Simulation summary

Crystal	Space group	Case	Functional	Volume per atom [Å3/atom]	measured
tetragonal ZrOS	P4/nmm	-	r²SCAN+rVV10	14	ZrOS (P213): volume = 15.40 Å³/atom (diffraction)
Hf₃Be₂B₄	C2/m	-	DFT (r2SCAN)	11	-
ζ-Cu₁₀Sn₃	P6₃/m	-	r²SCAN+rVV10	14	volume = 14.02 Å³/atom (diffraction)
Er₂CoSn₆	Cmmm	-	r²SCAN+rVV10	23	-
Sr₂As₂O₇	C2/m	-	DFT (r2SCAN)	16	-
NaLu(SO4)2	I-4	-	DFT (r2SCAN)	11	-
Tl₂Zr₃Te₆	C2/m	-	DFT (r2SCAN)	33	-
BaMnF₅	P2₁2₁2₁	-	r²SCAN+rVV10	14	volume = 14.30 Å³/atom (diffraction)
AuGa₂₆As₂₇	F4̄3m	-	DFT (r2SCAN)	23	-
UNi2Ge2	I4/mmm	-	DFT (r2SCAN)	16	volume = 15.96 Å³/atom (diffraction)
Cu2InAlTe4	I-4	-	HSEsol	28	-
ScZr₃₀Sn₁₈Si₅	R3̄m	spin-paired calculation	DFT (r2SCAN)	21	-
Ti₂Te	Pnma	spin-paired calculation	DFT (r2SCAN)	19	-
B2 ScCd	-	spin-paired calculation	DFT (r2SCAN)	22	-
laurionite-type Sr(OH)I	-	-	DFT (r2SCAN)	22	-
BaSe₃	P4̄2₁m	-	DFT (r2SCAN)	29	volume = 28.15 Å³/atom (diffraction)
Fe5Co4	I4/mmm	-	DFT (r2SCAN)	11	-
Ba₂U₂O₇	Imma	-	hybrid DFT (HSE06)	17	-
FeCoSi	P3̄m1	-	DFT (r2SCAN)	11	-
TiSnO₃	I4/m	-	hybrid DFT (HSE06)	15	-
InSnO₂	R3̄m	-	r²SCAN+rVV10	16	-
Co₈Ni₂₃Ag	P4/mmm	-	DFT (r2SCAN)	11	-
Zn₈HfSn₁₅O₄₀	Cm	-	r²SCANh	13	-
Hg₃BeS₄	I4̄2m	-	HSE06+D3	21	-
BaGeSi	P213	-	DFT (r2SCAN)	27	-
Bi₅TiNbWO₁₅	C2	-	DFT (r2SCAN)	14	-
ordered LiMg₀.₅Cd₀.₅P	P4̄m2	-	HSE06+D3	17	-
Mo₂PtP	C2/m	-	DFT (r2SCAN)	15	-
Th3P4-type La₃Te₄	-	-	DFT (r2SCAN)	33	volume = 31.79 Å³/atom (diffraction)
Hf₃C₂	Fddd	-	DFT (r2SCAN)	15	-
AgSnF₆	P1̄	-	DFT (r2SCAN)	15	volume = 14.73 Å³/atom (diffraction)
TiW7S16	R3m	-	HSE06+D3	17	-